DFT results

SrAg2Si2 (space group I4/mmm) by r2SCAN+rVV10 => cell volume per atom 19.9 Å3/atom [experimental value: volume 20.11 Å³/atom (diffraction)]
HfTi2C2Bi2 (space group R-3m) by DFT (r2SCAN) => formation energy from the elements -0.72 eV per atom